Formula	Symmetry	Case	Theory	Remark	Result	lab value
CdNiTiTe$_4$	-	ultrathin sheet	DFT (r2SCAN)	-	density of states within about 0.2 eV of the Fermi level 0.673 states/eV per atom; spin polarisation near the Fermi level 18.75 %; largest spin moment on one atom 0.927 μB	-
Si-III	-	external pressure of 1.5 GPa	DFT-PBE	-	computed band gap 0.0 eV	Si (BC8, Ia-3) at ambient pressure: band gap = 0.03 eV (direct)
AgAlMo₂O₈	#3	-	DFT-PBE	-	volume 11 Å³ per atom	-
rhombohedral CoNi$_2$Cu$_2$	#160	-	DFT-PBE	-	magnetic moment 0.5 μB per atom	-
hexagonal CoCu	#187	-	DFT (LDA)	-	volume 10 Å³ per atom	-
Sn4S5Se3	Cm	Cm order with 33% unlike pairs	PBE+D3(BJ)	-	lattice constant a 24.41 Å; lattice constant b 3.734 Å; lattice constant c 6.461 Å; density 5.100 g/cm³; mean distance to the nearest neighbour 2.624 Å; β of the conventional cell 105.3 °	-
orthorhombic Mg$_5$ZnS$_6$	#65	-	HSE06@PBE	-	computed band gap 2.3 eV	-
simple cubic Sn	-	-	DFT (r2SCAN)	-	density 6.883 g/cm³; mean distance to the nearest neighbour 3.059 Å; lattice constant a 3.059 Å; mean distance from the Sn site to its 6 nearest neighbours 3.059 Å	Sn (white, tetragonal, I41/amd): density = 7.31 g/cm³ (298 K)
Pb3HgS4	R-3m	-	HSEsol	-	computed smallest direct gap 0.943 eV	-
orthorhombic Ti$_3$SnO$_8$	#71	-	MACE-MPA-0 (machine-learned potential)	-	volume 11 Å³ per atom	-
orthorhombic ordered Nb$_{0.5}$Ta$_{0.5}$VSi$_2$	#47	-	DFT-PBE	-	density of states within about 0.2 eV of the Fermi level 0.590 states/eV per atom	-
LiZn	Pm-3m	-	revPBE	-	formation energy -0.1 eV per atom	-
trigonal ordered MoS$_{1.5}$Se$_{0.5}$	#156	-	DFT-PBE	-	hole mass (harmonic mean over directions) 0.849 m_e	-
monoclinic ordered Sc$_{0.25}$Ga$_{0.25}$Al$_{0.5}$N	#10	-	DFT-PBE	doubtful: it includes the strain energy of another functional's geometry	formation energy -1.0 eV per atom	-
rhombohedral Cu$_3$TeS$_3$Cl	#160	(10$\bar{1}$0) in-plane biaxial strain of -0.8%	PW91	-	electron effective mass 0.36 electron masses	-
cubic perovskite SrTiO$_3$	-	uniaxially strained by +2% along [001]	r2SCAN+D3(BJ)	-	energy relative to the unstrained cell 4.311 meV/atom; uniaxial stress, positive in tension 5.691 GPa	-
orthorhombic ordered Zr$_{0.75}$Hf$_{0.25}$O$_2$	#47	-	DFT-PBEsol	-	volume 11 Å³ per atom	-
cubic NbMo$_3$	#221	-	DFT-PBEsol	-	volume 16 Å³ per atom	-
Ta5NbN3	Cm	+2% biaxial strain in the (001) plane	DFT (r2SCAN)	-	volume 14 Å³ per atom	-
Sn3SSe2	P-3m1	at 4.5 GPa	DFT-PBEsol	-	lattice constant a 4.066 Å; lattice constant c 9.908 Å; density 6.392 g/cm³; mean distance to the nearest neighbour 2.856 Å; shortest distance from Se to its first shell of neighbours 2.897 Å; longest distance from Se to its first shell of neighbours 2.901 Å	-
trigonal In$_2$AuCl$_3$	#164	external pressure of 1.5 GPa	HSEsol	-	computed band gap 1.6 eV	-
trigonal ordered Mo$_{0.5}$W$_{0.5}$S$_{0.5}$Se$_{1.5}$	#156	+3% axial strain along [0001] at fixed cross-section	B3LYP	-	computed band gap 1.8 eV	-
tetragonal LaCuOS	#129	(001) in-plane biaxial strain of +2%	PET-OMAD-S (machine-learned potential)	-	volume 17 Å³ per atom	unstrained LaCuOS (P4/nmm): volume = 17.00 Å³/atom (diffraction)
B2 PtAl	#221	+1.5% biaxial strain parallel to (001), zero out-of-plane strain	DFT (r2SCAN)	-	density of states within about 0.2 eV of the Fermi level 0.323 states/eV per atom; energy relative to the unstrained cell 8.707 meV/atom; mean in-plane stress, positive in tension 5.960 GPa	-